Computed values

romarchite (SnO), Cmce symmetry prior to optimization / rev-vdW-DF2 / V/N: 18 Å3/atom [lab value: volume 17.48 Å³/atom (diffraction)]